Calculated properties

La<sub>6</sub>MnN<sub>2</sub>Zn (I4/mmm), +1.2% (110) biaxial strain | DFT-PBEsol | volume per atom: 23.5 Å3/atom
NbRh (P2/m), at 3 GPa | PET-OMat-S (machine-learned potential) | volume per atom: 15.8 Å3/atom [experimental value: NbRh (P4/mmm) at ambient pressure: volume 15.38 Å³/atom (diffraction)]
Hg<sub>2</sub>MgSe<sub>3</sub> (Cm) | DFT-r2SCAN | volume per atom: 28.4 Å3/atom
As<sub>2</sub>In<sub>4</sub>NP (R3m), uniaxial [1-100] strain of +2% | r²SCAN+SOC | volume per atom: 24.5 Å3/atom
TiCuPtAl (F-43m) | DFT-r2SCAN | volume per atom: 14.3 Å3/atom
InGaTe2 (I4/mcm), -1.5% uniaxial strain along [100] | BEEF-vdW | volume per atom: 32.5 Å3/atom
S<sub>4</sub>Se<sub>2</sub>V<sub>2</sub>Zr (P-3m1) | rVV10 | volume per atom: 20.8 Å3/atom
CaO<sub>2</sub>Sr (P4/mmm) | r²SCAN-L | volume per atom: 15.6 Å3/atom